## Ti2ZrHfSi4 [Pmmm], under 10 GPa
PET-OMat-S (machine-learned potential) results
V/N: 15.2 Å³ per atom

## WSnS4 [Pmma], -0.5% uniaxial strain along [010]
LDA results
calculated energy gap: 0.00 eV

## InGa4BN6 [Cm]
PET-OMAD-S (machine-learned potential) results
E_f: -0.43 eV per atom

## Ni3MnCs4F12 [R-3m]
PET-OMat-S (machine-learned potential) results
V/N: 16.9 Å³ per atom

## Cd4Te3Se [P-43m], -1.5% biaxial strain in the (111) plane
LDA results
min. optical phonon freq. at Γ (imag. as negative): 31.32 cm-1

## L21 FeRu2Si
r2SCAN results
mean density of states in a window of roughly ±0.2 eV centred on EF: 0.445 states/eV per atom
average Fermi velocity: 4.201 10⁵ m/s
spin polarisation of the electronic states near the Fermi level: 76.87 %
largest atomic spin magnetic moment: 3.172 Bohr magnetons
measured: ordered moment = 3.7 μB (Heusler, L21/B2, for Fe, 4.2 K)

## LiSbO2 [Pmma], +3% biaxial strain parallel to (001)
LDA results
remark: doubtful: it relaxed to a cell whose proportions differ from the given one's by over 8%
V/N: 13.1 Å³ per atom

## TaNb2N3 [Immm], at 2 GPa
LDA (VWN) results
mean density of states in a window of roughly ±0.2 eV centred on EF: 0.460 states/eV per atom

## AgErOS [I-4m2]
PBE results
magnetic moment per atom: 0.71 μB per atom

## V2TiHfSe8 [Cmm2]
revPBE results
magnetic moment per atom: 0.18 μB per atom

## KLiMn3O6 [C2], at 4 GPa
PBEsol results
V/N: 11.0 Å³ per atom

## CsAu [Pm-3m]
PET-OMAD-S (machine-learned potential) results
V/N: 36.0 Å³ per atom
measured: volume = 38.71 Å³/atom (diffraction)

## InBBi2 [R3m]
PBE results
remark: doubtful
average Fermi velocity: 6.433 10⁵ m/s

## palladium [Fm-3m]
LDA results
bulk modulus B: 230 GPa
measured: bulk modulus = 176 GPa (cast)

## Al2EuSi2 [P-3m1]
LDA results
remark: doubtful
mean density of states in a window of roughly ±0.2 eV centred on EF: 0.230 states/eV per atom
spin polarisation of the electronic states near the Fermi level: 31.62 %

## MgCaAsBr [Pmm2], under 1 GPa
r2SCANh results
calculated energy gap: 1.99 eV